Simulation summary

Compound & Symmetry & Case & observed & Method & Remark & Result \\
\hline
cubic nickel orthosilicate (Ni₂SiO₄) & Fd3̄m, #227 & - & volume = 9.30 Å³/atom (293 K, diffraction) & DFT (PBE) & - & volume 9.6 A^3/atom \\
cubic diiridium phosphide (Ir₂P) & Fm3̄m, #225 & (111) facet, t_film = 12.9 Å & - & DFT (PBE) & - & E_surf 1.86 J m-2 \\
cubic iron (Fe) & Fm3̄m, #225 & point defect Cu_Fe, substituted fraction x = 1/27 & - & DFT (PBE) & doubtful: the cells may be in different spin or electronic states, so their differences needn't come from the stated change & DOS near EF (about ±0.4 eV) 1.398 states/eV per atom; near-EF spin polarization -0.15 %; net spin magnetization integrated over the cell 5.043 μB; largest atomic spin magnetic moment 1.185 μB \\
GaTlSSe & - & point defect S_Se[0] in a sheet, vs. pure elements, 36 atoms/cell & - & DFT (PBE) & - & defect formation energy -0.02 eV \\